Relaxed structures from a DFT study of Rh on Zr's site in HfZrO4 (Cmmm)

They can include metastable forms and reference structures, such as a clean host or a free molecule. Learned potentials proposed many of the starting structures, and made any amorphous part.

A periodic cell (Hf12O48RhZr11, charge -1), relaxed in r2SCAN with forces of up to 0.25 eV/Å left:
72
Lattice="6.855 -6.8707 0 -6.855 -6.8707 0 0 0 -9.7154" pbc="T T T"
Hf -3.426 -10.254 -9.704
Hf -6.82 -6.87 -9.708
O -4.773 -6.873 -9.686
O -2.079 -6.875 -9.687
Hf -0.032 -6.87 -9.705
Hf -3.426 -3.49 -9.704
O -0.017 -12.414 -8.1
Zr 0.001 -10.306 -8.1
O 3.429 -9.012 -8.099
O -3.427 -8.94 -8.099
O 0.021 -8.2 -8.099
Rh -3.426 -6.872 -8.101
Zr 3.429 -6.873 -8.101
O 0.018 -5.544 -8.099
O -3.426 -4.804 -8.101
O 3.43 -4.732 -8.1
Zr 0 -3.432 -8.099
O -0.016 -1.328 -8.099
Hf -3.426 -10.257 -6.494
O -1.341 -10.301 -6.478
O 1.344 -10.314 -6.478
Hf -6.821 -6.87 -6.491
O -4.774 -6.871 -6.513
O -2.078 -6.873 -6.514
Hf -0.029 -6.871 -6.491
O 2.081 -6.871 -6.484
O 4.777 -6.873 -6.485
Hf -3.426 -3.491 -6.495
O -1.341 -3.442 -6.477
O 1.344 -3.432 -6.477
O 0.011 -12.419 -4.864
Zr 0.002 -10.307 -4.863
O 3.429 -8.992 -4.871
O -0.008 -8.195 -4.864
Zr -3.424 -6.873 -4.918
Zr 3.431 -6.873 -4.869
O -0.01 -5.549 -4.864
O -3.426 -4.76 -4.85
O 3.43 -4.754 -4.872
Zr 0.001 -3.436 -4.863
O 0.013 -1.324 -4.862
O -3.427 -8.984 -4.85
O -1.343 -10.316 -3.242
O 1.346 -10.3 -3.242
Hf 3.429 -10.29 -3.241
Hf -6.83 -6.872 -3.241
O -4.769 -6.872 -3.241
O -2.083 -6.873 -3.243
Hf -0.021 -6.872 -3.241
O 2.079 -6.871 -3.243
O 4.779 -6.872 -3.242
Hf 3.429 -3.456 -3.241
O -1.343 -3.427 -3.241
O 1.347 -3.446 -3.243
O 0.012 -12.42 -1.62
Zr 0.002 -10.305 -1.62
O -3.426 -8.985 -1.635
O 3.427 -8.99 -1.614
O -0.007 -8.195 -1.623
Zr -3.426 -6.872 -1.568
Zr 3.427 -6.873 -1.614
O -0.009 -5.549 -1.622
O -3.425 -4.761 -1.634
O 3.428 -4.754 -1.613
Zr 0.002 -3.437 -1.62
O 0.013 -1.324 -1.621
O -1.341 -10.301 -0.007
O 1.344 -10.314 -0.006
O 2.081 -6.872 0.001
O 4.777 -6.873 0
O -1.341 -3.441 -0.007
O 1.344 -3.431 -0.006

A periodic cell (Hf12O48RhZr11, charge +1, atomic moments summing to 1.9 μB), relaxed in r2SCAN:
72
Lattice="6.855 -6.8707 0 -6.855 -6.8707 0 0 0 -9.7154" pbc="T T T"
Hf -6.849 -6.872 -9.704
Hf -0.001 -6.872 -9.704
O -4.731 -6.872 -9.629
O -2.123 -6.872 -9.626
O -0.016 -12.418 -8.099
Zr 0.002 -10.307 -8.1
O 3.429 -9.032 -8.1
O -3.426 -8.832 -8.1
O 0.019 -8.197 -8.101
Rh -3.427 -6.872 -8.1
Zr 3.429 -6.873 -8.1
O 0.019 -5.547 -8.101
O -3.426 -4.91 -8.1
O 3.429 -4.712 -8.1
Zr 0.002 -3.436 -8.1
O -0.016 -1.325 -8.099
O -4.729 -6.872 -6.573
O -2.121 -6.872 -6.571
Hf -3.426 -10.298 -6.462
O -1.351 -10.289 -6.483
O 1.353 -10.324 -6.484
Hf -6.85 -6.872 -6.495
Hf -0.003 -6.872 -6.497
O 2.083 -6.872 -6.485
O 4.774 -6.872 -6.484
O -1.35 -3.455 -6.483
Hf -3.426 -3.448 -6.463
O 1.353 -3.42 -6.483
O 0.031 -12.425 -4.87
Zr 0.003 -10.306 -4.862
O -3.426 -8.972 -4.859
O 3.427 -8.999 -4.877
O -0.027 -8.19 -4.87
Zr -3.422 -6.872 -4.873
Zr 3.428 -6.873 -4.863
O -0.027 -5.554 -4.87
O -3.426 -4.772 -4.859
O 3.427 -4.745 -4.877
Zr 0.003 -3.438 -4.862
O 0.032 -1.319 -4.87
Hf -3.426 -10.301 -3.241
O -1.346 -10.324 -3.243
O 1.349 -10.291 -3.241
Hf -6.845 -6.872 -3.242
O -4.759 -6.872 -3.241
O -2.093 -6.872 -3.242
Hf -0.007 -6.872 -3.242
O 2.082 -6.872 -3.241
O 4.776 -6.873 -3.242
O 1.349 -3.453 -3.241
Hf -3.426 -3.443 -3.242
O -1.346 -3.419 -3.243
O 0.03 -12.425 -1.614
Zr 0.001 -10.308 -1.621
O -3.426 -8.972 -1.625
O 3.431 -8.999 -1.607
O -0.029 -8.19 -1.613
Zr -3.429 -6.872 -1.611
Zr 3.43 -6.873 -1.62
O -0.028 -5.554 -1.614
O -3.426 -4.772 -1.625
O 3.431 -4.745 -1.607
Zr 0 -3.435 -1.621
O 0.031 -1.319 -1.614
Hf -3.425 -10.298 -0.022
O -1.35 -10.291 -0.001
O 1.354 -10.326 -0.001
O 2.084 -6.872 0
O 4.775 -6.872 0.001
O -1.35 -3.453 -0.001
Hf -3.425 -3.448 -0.021
O 1.354 -3.418 -0.001

A periodic cell (Hf12O48RhZr11, charge +3), relaxed in r2SCAN with forces of up to 0.15 eV/Å left:
72
Lattice="6.855 -6.8707 0 -6.855 -6.8707 0 0 0 -9.7154" pbc="T T T"
O -1.353 -10.298 -9.702
O 1.363 -10.341 -9.7
Hf 0.018 -6.874 -9.692
O 2.084 -6.879 -9.704
O 4.774 -6.88 -9.703
Hf 6.842 -6.875 -9.692
O -1.353 -3.46 -9.702
O 1.362 -3.417 -9.701
O -4.727 -6.871 -9.588
O -2.139 -6.875 -9.584
O -0.015 -12.423 -8.082
Zr -0.002 -10.311 -8.088
O 3.427 -9.039 -8.088
O -3.432 -8.797 -8.106
O 0.011 -8.201 -8.094
Rh -3.423 -6.878 -8.084
Zr 3.431 -6.886 -8.088
O 0.011 -5.553 -8.092
O -3.427 -4.958 -8.09
O 3.427 -4.721 -8.087
Zr -0.001 -3.441 -8.088
O -0.011 -1.33 -8.083
O -4.715 -6.875 -6.593
O -2.133 -6.884 -6.595
O -1.365 -10.286 -6.475
O 1.351 -10.332 -6.474
Hf 0.02 -6.876 -6.484
O 2.082 -6.88 -6.475
O 4.77 -6.879 -6.469
Hf 6.839 -6.875 -6.484
O -1.365 -3.468 -6.476
O 1.351 -3.425 -6.473
Hf 3.42 -10.298 -6.433
Hf 3.42 -3.473 -6.428
O 0.034 -12.429 -4.864
O -3.425 -8.976 -4.86
O 3.42 -9.006 -4.855
O -0.043 -8.191 -4.861
O -0.043 -5.564 -4.861
O -3.423 -4.786 -4.859
O 3.42 -4.757 -4.852
O 0.035 -1.325 -4.866
Zr -0.001 -10.304 -4.848
Zr -3.408 -6.884 -4.834
Zr 3.425 -6.886 -4.844
Zr -0.002 -3.449 -4.849
Hf -3.428 -10.293 -3.223
O -1.35 -10.329 -3.229
O 1.349 -10.297 -3.232
O -4.758 -6.879 -3.241
O -2.099 -6.88 -3.216
Hf -0.007 -6.877 -3.231
O 2.076 -6.881 -3.229
O 4.775 -6.881 -3.23
Hf -3.427 -3.468 -3.228
O 1.348 -3.459 -3.232
O -1.35 -3.425 -3.23
Hf 0.001 -0.006 -3.228
O 0.038 -12.434 -1.602
Zr 0 -10.321 -1.611
O -3.432 -8.974 -1.6
O 3.434 -9.004 -1.606
O -0.036 -8.196 -1.595
Zr -3.455 -6.881 -1.611
Zr 3.426 -6.879 -1.613
O -0.034 -5.558 -1.597
O -3.431 -4.784 -1.603
O 3.434 -4.755 -1.606
Zr -0.001 -3.433 -1.612
O 0.041 -1.32 -1.6
Hf 3.433 -10.297 -0.026
Hf 3.432 -3.464 -0.02

A periodic cell (Hf12O48RhZr11, charge +3, atomic moments summing to 3.6 μB), relaxed in r2SCAN with forces of up to 0.15 eV/Å left:
72
Lattice="6.855 -6.8707 0 -6.855 -6.8707 0 0 0 -9.7154" pbc="T T T"
O -1.352 -10.301 -9.714
Hf 0.037 -6.872 -9.708
O 2.083 -6.872 -9.713
Hf 6.821 -6.872 -9.708
O -4.719 -6.872 -9.551
O -2.135 -6.872 -9.551
O -0.007 -12.42 -8.099
Zr 0.002 -10.307 -8.1
O 3.429 -9.019 -8.1
O -3.426 -8.854 -8.1
O 0.01 -8.194 -8.1
Rh -3.426 -6.871 -8.1
Zr 3.429 -6.872 -8.1
O 0.01 -5.55 -8.1
O -3.426 -4.889 -8.1
O 3.429 -4.725 -8.1
Zr 0.001 -3.437 -8.1
O -0.007 -1.323 -8.099
O -4.716 -6.872 -6.649
O -2.133 -6.872 -6.649
O -1.351 -10.302 -6.483
O 1.355 -10.314 -6.485
Hf 0.037 -6.872 -6.492
O 2.084 -6.872 -6.485
O 4.775 -6.872 -6.486
Hf 6.821 -6.872 -6.491
Hf -3.426 -3.432 -6.463
O -1.351 -3.442 -6.483
O 1.355 -3.43 -6.485
Hf 3.429 -3.441 -6.463
O 0.048 -12.429 -4.874
Zr 0.002 -10.307 -4.86
O -3.425 -8.958 -4.876
O 3.427 -8.995 -4.865
O -0.048 -8.186 -4.875
Zr -3.418 -6.872 -4.857
Zr 3.429 -6.872 -4.851
O -0.047 -5.559 -4.875
O -3.424 -4.786 -4.876
O 3.427 -4.749 -4.865
Zr 0.002 -3.437 -4.86
O 0.049 -1.315 -4.874
Hf -3.426 -10.299 -3.242
O -1.348 -10.322 -3.241
O 1.351 -10.292 -3.242
Hf -6.848 -6.872 -3.241
O -4.742 -6.872 -3.243
O -2.11 -6.872 -3.241
Hf -0.004 -6.872 -3.242
O 2.077 -6.872 -3.241
O 4.782 -6.872 -3.242
O 1.351 -3.452 -3.242
Hf -3.426 -3.446 -3.242
O -1.348 -3.422 -3.241
O 0.051 -12.429 -1.609
Zr 0.001 -10.308 -1.623
O -3.428 -8.958 -1.608
O 3.431 -8.995 -1.619
O -0.045 -8.185 -1.609
Zr -3.433 -6.872 -1.626
Zr 3.429 -6.872 -1.633
O -0.045 -5.559 -1.61
O -3.428 -4.786 -1.608
O 3.431 -4.749 -1.619
Zr 0.001 -3.437 -1.623
O 0.051 -1.315 -1.609
O 1.355 -10.313 -0.001
Hf 3.429 -10.303 -0.022
O 4.774 -6.872 0.001
O -1.352 -3.443 0.001
O 1.355 -3.431 -0.001
Hf 3.429 -3.441 -0.021

A periodic cell (Hf12O48RhZr11, charge -3, atomic moments summing to 2 μB), relaxed in r2SCAN with forces of up to 0.18 eV/Å left:
72
Lattice="6.855 -6.8707 0 -6.855 -6.8707 0 0 0 -9.7154" pbc="T T T"
Hf -3.425 -10.266 -9.692
Hf -3.425 -3.477 -9.692
O -0.042 -12.41 -8.1
Zr 0.002 -10.308 -8.099
O -3.426 -9.081 -8.099
O 3.429 -8.963 -8.1
O 0.045 -8.205 -8.099
Rh -3.426 -6.872 -8.097
Zr 3.429 -6.872 -8.1
O 0.045 -5.54 -8.099
O 3.429 -4.781 -8.1
O -3.426 -4.662 -8.1
Zr 0.002 -3.437 -8.1
O -0.042 -1.334 -8.1
Hf -3.427 -10.267 -6.507
O -1.335 -10.3 -6.477
O 1.338 -10.316 -6.475
Hf -6.846 -6.872 -6.479
Hf -0.007 -6.872 -6.479
O 2.102 -6.872 -6.475
O 4.756 -6.872 -6.475
Hf -3.426 -3.477 -6.507
O -1.335 -3.444 -6.477
O 1.338 -3.429 -6.475
O -4.907 -6.871 -6.292
O -1.947 -6.872 -6.296
Zr 0 -10.307 -4.859
O -3.425 -9.003 -4.854
Zr -3.426 -6.872 -4.944
Zr 3.429 -6.872 -4.857
O -3.425 -4.741 -4.854
Zr 0 -3.437 -4.859
O -0.074 -12.404 -4.842
O 3.43 -8.98 -4.85
O 0.074 -8.213 -4.843
O 0.074 -5.532 -4.843
O 3.43 -4.764 -4.85
O -0.074 -1.341 -4.842
O -1.344 -10.274 -3.241
O 1.347 -10.341 -3.244
Hf 3.429 -10.301 -3.243
Hf -6.818 -6.872 -3.242
O -4.792 -6.872 -3.241
O -2.061 -6.872 -3.24
Hf -0.034 -6.872 -3.243
O 2.086 -6.872 -3.243
O 4.772 -6.872 -3.242
O -1.344 -3.47 -3.241
O 1.347 -3.404 -3.243
Hf 3.429 -3.442 -3.243
O -0.072 -12.403 -1.641
Zr 0.004 -10.308 -1.626
O -3.427 -9.004 -1.63
O 3.427 -8.981 -1.635
O 0.078 -8.211 -1.642
Zr 3.429 -6.872 -1.628
O 0.078 -5.533 -1.642
O 3.428 -4.763 -1.635
O -3.427 -4.74 -1.63
Zr 0.004 -3.436 -1.626
O -0.071 -1.342 -1.641
Zr -3.427 -6.872 -1.538
O -4.905 -6.872 -0.184
O -1.946 -6.872 -0.19
O -1.334 -10.299 -0.009
O 1.338 -10.315 -0.008
Hf -6.845 -6.872 -0.004
Hf -0.006 -6.872 -0.004
O 2.102 -6.872 -0.01
O 4.756 -6.872 -0.01
O -1.334 -3.445 -0.009
O 1.339 -3.429 -0.008

A periodic cell (Hf12O48RhZr11, charge -2, atomic moments summing to 1 μB), relaxed in r2SCAN with forces of up to 0.16 eV/Å left:
72
Lattice="6.855 -6.8707 0 -6.855 -6.8707 0 0 0 -9.7154" pbc="T T T"
Hf -3.42 -10.255 -9.699
Hf -6.807 -6.872 -9.707
O 4.784 -6.872 -9.714
Hf -3.42 -3.489 -9.699
O -0.027 -12.414 -8.091
Zr 0.002 -10.308 -8.099
O -3.426 -8.998 -8.1
O 3.429 -8.994 -8.1
O 0.03 -8.201 -8.108
Rh -3.426 -6.872 -8.099
Zr 3.429 -6.872 -8.099
O 0.03 -5.543 -8.108
O -3.426 -4.746 -8.1
O 3.429 -4.75 -8.1
Zr 0.002 -3.436 -8.1
O -0.027 -1.33 -8.091
Hf -3.431 -10.255 -6.501
O -1.343 -10.301 -6.485
O 1.337 -10.32 -6.47
O -2.058 -6.872 -6.484
Hf -0.045 -6.872 -6.492
O 2.073 -6.872 -6.485
O 4.746 -6.872 -6.477
Hf -3.431 -3.489 -6.501
O -1.343 -3.443 -6.485
O 1.337 -3.424 -6.47
Hf -0.002 -0.001 -6.472
O -4.905 -6.872 -6.272
Zr -0.015 -10.313 -4.86
O -3.402 -8.995 -4.852
O 3.428 -8.987 -4.864
O 0.003 -8.2 -4.866
Zr -3.432 -6.872 -4.927
Zr 3.414 -6.872 -4.863
O 0.003 -5.543 -4.866
O 3.428 -4.757 -4.864
O -3.402 -4.749 -4.852
Zr -0.015 -3.431 -4.86
O -0.079 -12.405 -4.836
O -0.079 -1.339 -4.836
O 1.348 -10.322 -3.258
O 1.348 -3.422 -3.258
O -1.344 -10.293 -3.227
Hf 3.429 -10.294 -3.243
Hf -6.824 -6.872 -3.238
O -4.784 -6.872 -3.247
O -2.068 -6.872 -3.237
Hf -0.028 -6.872 -3.247
O 2.085 -6.872 -3.245
O 4.773 -6.872 -3.238
O -1.344 -3.451 -3.227
Hf 3.429 -3.45 -3.243
O 0 -12.415 -1.618
Zr 0.019 -10.302 -1.625
O -3.449 -8.996 -1.633
O 3.43 -8.988 -1.62
O 0.082 -8.21 -1.649
Zr -3.42 -6.872 -1.557
Zr 3.444 -6.872 -1.621
O 0.082 -5.534 -1.648
O 3.43 -4.757 -1.62
O -3.449 -4.748 -1.633
Zr 0.019 -3.442 -1.625
O 0 -1.329 -1.618
O -1.948 -6.872 -0.212
O -1.333 -10.295 -0.014
O 1.346 -10.314 0.001
O -4.793 -6.872 0.001
Hf 0.005 -6.872 -0.012
O 2.112 -6.872 -0.006
O -1.333 -3.449 -0.015
O 1.346 -3.43 0.001

A periodic cell (Hf12O48RhZr11, atomic moments summing to 1 μB), relaxed in r2SCAN:
72
Lattice="6.855 -6.8707 0 -6.855 -6.8707 0 0 0 -9.7154" pbc="T T T"
Hf -6.832 -6.871 -9.706
O -4.754 -6.872 -9.661
O -2.099 -6.872 -9.655
Hf -0.019 -6.871 -9.704
O 2.081 -6.872 -9.714
O 4.777 -6.873 -9.714
O -0.017 -12.415 -8.1
Zr 0.002 -10.307 -8.1
O 3.429 -9.028 -8.1
O -3.426 -8.876 -8.1
O 0.02 -8.199 -8.1
Rh -3.426 -6.872 -8.1
Zr 3.429 -6.873 -8.1
O 0.019 -5.545 -8.1
O -3.426 -4.868 -8.1
O 3.429 -4.717 -8.1
Zr 0.001 -3.436 -8.1
O -0.016 -1.328 -8.1
Hf -3.425 -10.273 -6.476
O -1.346 -10.293 -6.481
O 1.35 -10.323 -6.482
Hf -6.833 -6.872 -6.495
O -4.753 -6.872 -6.545
O -2.097 -6.872 -6.539
Hf -0.019 -6.872 -6.494
O 2.082 -6.872 -6.486
O 4.777 -6.872 -6.486
Hf -3.426 -3.472 -6.476
O -1.346 -3.451 -6.481
O 1.35 -3.422 -6.482
O 0.02 -12.422 -4.867
Zr 0.002 -10.307 -4.863
O 3.43 -8.996 -4.876
O -0.016 -8.193 -4.866
Zr -3.423 -6.873 -4.896
Zr 3.429 -6.873 -4.868
O -0.016 -5.551 -4.866
O 3.43 -4.749 -4.876
Zr 0.002 -3.437 -4.863
O 0.021 -1.322 -4.867
O -3.428 -8.979 -4.849
O -3.428 -4.766 -4.85
O -1.344 -10.321 -3.242
O 1.347 -10.294 -3.241
Hf 3.429 -10.296 -3.242
Hf -6.837 -6.872 -3.242
O -4.765 -6.872 -3.241
O -2.087 -6.872 -3.242
Hf -0.014 -6.872 -3.241
O 2.081 -6.872 -3.242
O 4.777 -6.872 -3.242
O 1.347 -3.45 -3.241
O -1.344 -3.423 -3.242
Hf 3.429 -3.449 -3.241
O 0.019 -12.422 -1.618
Zr 0.001 -10.307 -1.62
O -3.425 -8.979 -1.635
O 3.427 -8.995 -1.608
O -0.017 -8.193 -1.617
Zr -3.428 -6.872 -1.589
Zr 3.429 -6.872 -1.616
O -0.017 -5.551 -1.617
O -3.424 -4.766 -1.634
O 3.428 -4.749 -1.608
Zr 0.001 -3.437 -1.62
O 0.019 -1.323 -1.618
Hf -3.426 -10.272 -0.008
O -1.347 -10.292 -0.002
O 1.35 -10.322 -0.003
Hf -3.426 -3.472 -0.008
O -1.347 -3.451 -0.002
O 1.35 -3.422 -0.003

A periodic cell (Hf12O48RhZr11, charge +2, atomic moments summing to 2.8 μB), relaxed in r2SCAN with forces of up to 0.12 eV/Å left:
72
Lattice="6.855 -6.8707 0 -6.855 -6.8707 0 0 0 -9.7154" pbc="T T T"
Hf 0.036 -6.872 -9.706
O 4.775 -6.872 -9.714
Hf 6.826 -6.872 -9.707
O -4.718 -6.872 -9.559
O -2.139 -6.872 -9.555
O -0.008 -12.422 -8.098
Zr 0.002 -10.307 -8.1
O 3.429 -9.019 -8.1
O -3.426 -8.858 -8.1
O 0.011 -8.193 -8.101
Rh -3.426 -6.871 -8.1
Zr 3.429 -6.872 -8.1
O 0.011 -5.551 -8.101
O -3.426 -4.886 -8.1
O 3.429 -4.725 -8.1
Zr 0.002 -3.437 -8.1
O -0.008 -1.322 -8.098
O -4.713 -6.872 -6.644
O -2.135 -6.872 -6.641
O -1.35 -10.302 -6.482
O 1.352 -10.312 -6.482
Hf 0.032 -6.872 -6.493
O 2.083 -6.872 -6.486
O 4.774 -6.872 -6.484
Hf 6.822 -6.872 -6.493
Hf -3.427 -3.436 -6.467
O -1.35 -3.443 -6.482
O 1.352 -3.432 -6.482
Hf 3.428 -3.437 -6.467
O 0.049 -12.43 -4.874
Zr 0.002 -10.306 -4.862
O -3.425 -8.958 -4.872
O 3.426 -8.996 -4.867
O -0.047 -8.184 -4.873
Zr -3.415 -6.872 -4.859
Zr 3.427 -6.872 -4.853
O -0.047 -5.56 -4.873
O -3.425 -4.786 -4.872
O 3.426 -4.748 -4.867
Zr 0.002 -3.438 -4.862
O 0.049 -1.314 -4.874
Hf -3.426 -10.299 -3.242
O -1.348 -10.323 -3.242
O 1.351 -10.292 -3.241
Hf -6.846 -6.872 -3.241
O -4.742 -6.872 -3.246
O -2.11 -6.872 -3.238
Hf -0.006 -6.872 -3.242
O 2.078 -6.872 -3.241
O 4.78 -6.872 -3.243
O 1.351 -3.452 -3.242
Hf -3.426 -3.445 -3.242
O -1.348 -3.421 -3.242
O 0.05 -12.431 -1.611
Zr 0.002 -10.309 -1.621
O -3.427 -8.958 -1.612
O 3.432 -8.996 -1.617
O -0.046 -8.184 -1.61
Zr -3.437 -6.872 -1.625
Zr 3.431 -6.872 -1.631
O -0.046 -5.56 -1.61
O -3.427 -4.786 -1.612
O 3.432 -4.749 -1.617
Zr 0.001 -3.435 -1.621
O 0.05 -1.313 -1.611
O -1.349 -10.303 -0.002
O 1.354 -10.314 -0.002
O 2.084 -6.872 0
Hf -3.425 -3.436 -0.018
O -1.349 -3.441 -0.002
O 1.354 -3.43 -0.002
Hf 3.43 -3.437 -0.018

A periodic cell (Hf12O48RhZr11, charge -5), relaxed in r2SCAN with forces of up to 0.25 eV/Å left:
72
Lattice="6.855 -6.8707 0 -6.855 -6.8707 0 0 0 -9.7154" pbc="T T T"
O 1.348 -10.326 -9.69
Hf -0.018 -6.861 -9.714
O 2.114 -6.875 -9.692
Hf -3.408 -3.533 -9.662
O 1.351 -3.453 -9.698
O -3.337 -9.063 -8.298
O -0.236 -1.366 -8.179
O -0.073 -12.403 -8.125
Zr -0.037 -10.316 -8.091
O 3.436 -8.982 -8.084
O 0.022 -8.203 -8.109
Zr 3.513 -6.875 -8.084
O 0.031 -5.542 -8.109
O 3.444 -4.767 -8.065
O -3.381 -4.689 -8.1
Zr -0.021 -3.419 -8.091
Rh -4.276 -7.56 -7.381
O 1.304 -10.274 -6.475
O -1.376 -10.219 -6.489
Hf -3.511 -10.036 -6.519
Hf -6.718 -6.911 -6.506
Hf 0.025 -6.871 -6.484
O 2.145 -6.872 -6.482
O 4.817 -6.893 -6.469
Hf -3.468 -3.574 -6.493
O 1.304 -3.54 -6.462
O -1.348 -3.445 -6.464
O -1.846 -6.754 -6.186
O -4.952 -6.087 -6.181
Zr -3.456 -6.893 -5.014
Zr -0.062 -10.328 -4.867
O 3.431 -8.976 -4.857
Zr 3.473 -6.848 -4.878
O 3.436 -4.742 -4.879
Zr -0.031 -3.471 -4.854
O 0.039 -1.348 -4.858
O -0.191 -12.399 -4.802
O 0.094 -8.228 -4.833
O 0.136 -5.535 -4.8
O -3.28 -4.709 -4.781
O -3.34 -9.003 -4.715
O 1.355 -10.351 -3.278
Hf -6.813 -6.869 -3.253
O 2.106 -6.894 -3.261
Hf 3.434 -3.491 -3.252
O -1.324 -10.292 -3.194
O -4.796 -6.865 -3.248
O -2.043 -6.899 -3.223
Hf -0.047 -6.893 -3.249
O 4.778 -6.924 -3.221
Hf -3.413 -3.425 -3.245
O -1.323 -3.431 -3.202
O 1.353 -3.418 -3.248
O 0.123 -5.537 -1.65
O 3.42 -4.822 -1.652
O -0.032 -12.41 -1.647
Zr 0.068 -10.313 -1.628
O -3.447 -9.053 -1.625
O 3.423 -9 -1.598
O 0.133 -8.226 -1.631
Zr 3.391 -6.93 -1.626
O -3.455 -4.753 -1.634
Zr 0.047 -3.441 -1.615
O -0.048 -1.348 -1.636
Zr -3.422 -6.921 -1.538
O -1.931 -6.864 -0.251
O -4.876 -6.892 -0.154
O -1.311 -10.345 -0.049
Hf -6.818 -6.872 -0.007
O 4.762 -6.833 -0.048
O -1.325 -3.494 -0.034
Hf 3.46 -3.523 -0.007

A periodic cell (Hf12O48RhZr11, charge -4, atomic moments summing to 1 μB), relaxed in r2SCAN with forces of up to 0.17 eV/Å left:
72
Lattice="6.855 -6.8707 0 -6.855 -6.8707 0 0 0 -9.7154" pbc="T T T"
O 1.352 -10.319 -9.696
O 2.108 -6.861 -9.707
Hf -3.412 -3.534 -9.663
O 1.355 -3.469 -9.7
O -3.279 -9.092 -8.306
O -0.063 -12.404 -8.117
Zr -0.027 -10.308 -8.1
O 3.435 -8.983 -8.078
O 0.018 -8.205 -8.116
Zr 3.455 -6.883 -8.082
O 0.017 -5.549 -8.092
O 3.439 -4.776 -8.059
O -3.381 -4.69 -8.097
Zr -0.031 -3.455 -8.101
O -0.01 -1.345 -8.108
Rh -4.114 -7.528 -7.393
O 1.311 -10.286 -6.471
O -1.358 -10.232 -6.485
Hf -3.468 -10.073 -6.522
Hf -6.758 -6.851 -6.481
Hf -0.06 -6.892 -6.483
O 2.092 -6.888 -6.478
O 4.805 -6.883 -6.476
Hf -3.461 -3.565 -6.495
O 1.324 -3.464 -6.485
O -1.341 -3.426 -6.473
O -2.002 -6.874 -6.335
O -4.945 -6.135 -6.141
Zr -0.041 -10.319 -4.86
O 3.423 -8.978 -4.859
Zr -3.46 -6.88 -4.906
Zr 3.44 -6.856 -4.883
O 0.045 -5.539 -4.851
O 3.434 -4.742 -4.896
Zr -0.015 -3.448 -4.863
O 0.058 -1.328 -4.875
O -0.203 -12.39 -4.793
O 0.04 -8.21 -4.838
O -3.25 -4.717 -4.781
O -3.36 -9.001 -4.722
O 1.364 -10.347 -3.281
O 2.09 -6.876 -3.26
Hf 3.445 -3.494 -3.252
O 1.356 -3.44 -3.259
O -1.323 -10.29 -3.2
Hf -6.833 -6.867 -3.244
O -4.805 -6.865 -3.224
O -2.055 -6.883 -3.226
Hf -0.042 -6.874 -3.243
O 4.77 -6.934 -3.235
Hf -3.401 -3.423 -3.239
O -1.311 -3.401 -3.216
O 3.443 -4.834 -1.661
O -0.037 -12.411 -1.644
Zr 0.065 -10.308 -1.633
O -3.449 -9.056 -1.627
O 3.419 -8.999 -1.601
O 0.114 -8.216 -1.639
Zr 3.41 -6.936 -1.625
O 0.096 -5.529 -1.65
O -3.438 -4.754 -1.633
Zr 0.054 -3.433 -1.623
O -0.044 -1.342 -1.631
Zr -3.427 -6.923 -1.5
O -1.936 -6.859 -0.227
O -1.302 -10.366 -0.054
O -4.877 -6.88 -0.139
Hf -6.821 -6.865 -0.011
Hf -0.02 -6.865 -0.004
O 4.766 -6.881 -0.014
Hf 3.461 -3.542 -0.018
O -1.321 -3.447 -0.028

A periodic cell (Hf12O48RhZr11, charge -5), relaxed in r2SCAN with forces of up to 0.25 eV/Å left:
72
Lattice="6.855 -6.8707 0 -6.855 -6.8707 0 0 0 -9.7154" pbc="T T T"
Hf -3.428 -10.259 -9.661
O -1.308 -10.331 -9.691
Hf -3.391 -3.506 -9.694
O 1.311 -3.493 -9.669
O -2.38 -4.418 -8.208
O -0.116 -12.497 -8.124
Zr 0.227 -10.451 -8.085
O -3.419 -9.082 -8.114
O 3.322 -8.98 -8.11
O 0.08 -8.275 -8.122
Zr 3.408 -6.899 -8.118
O 0.066 -5.622 -8.105
O 3.439 -4.816 -8.107
Zr -0.31 -3.577 -8.128
O -0.093 -1.409 -8.118
Rh -4.038 -5.545 -7.855
Hf -3.434 -10.246 -6.556
O 1.31 -3.482 -6.555
O -1.304 -10.34 -6.515
Hf -0.001 -6.98 -6.497
O 2.102 -6.885 -6.475
O 4.739 -6.931 -6.48
Hf -3.404 -3.55 -6.524
Hf -0.04 -0.117 -6.5
O 1.347 -10.155 -6.354
O -4.926 -6.931 -6.427
O -1.92 -6.975 -6.28
O -1.322 -3.279 -6.313
Zr -3.438 -6.801 -5.046
O -0.062 -12.429 -4.906
Zr -0.021 -10.322 -4.865
O -3.456 -8.998 -4.883
Zr 3.407 -6.891 -4.859
O 0.077 -5.562 -4.873
O 3.442 -4.771 -4.86
Zr 0.094 -3.471 -4.886
O 3.402 -8.976 -4.819
O 0.071 -8.225 -4.805
O -3.376 -4.742 -4.77
O 0.006 -1.344 -4.829
Hf -3.403 -10.296 -3.269
O -2.079 -6.895 -3.273
Hf -0.072 -6.867 -3.251
O 4.78 -6.887 -3.257
Hf -6.792 -6.849 -3.267
O -4.778 -6.84 -3.28
O 1.4 -3.422 -3.264
O 1.342 -10.399 -3.236
O -1.353 -10.275 -3.243
O 2.08 -6.856 -3.245
O -1.299 -3.47 -3.249
Hf -3.394 -3.402 -3.234
O 0.07 -8.23 -1.678
O 3.442 -4.764 -1.651
O 0.044 -1.335 -1.712
O -0.094 -12.435 -1.632
Zr -0.029 -10.335 -1.609
O -3.459 -9.014 -1.629
O 3.407 -8.97 -1.63
Zr 3.423 -6.868 -1.639
O 0.074 -5.554 -1.633
O -3.385 -4.75 -1.637
Zr 0.1 -3.459 -1.637
Zr -3.438 -6.863 -1.537
O -1.948 -6.917 -0.245
O -4.897 -6.848 -0.159
O -1.3 -3.18 -0.223
O 1.36 -10.271 -0.11
Hf -0.029 -6.96 -0.009
O 2.096 -6.873 -0.033
O 4.75 -6.918 -0.025
Hf 0.01 -0.117 -0.032
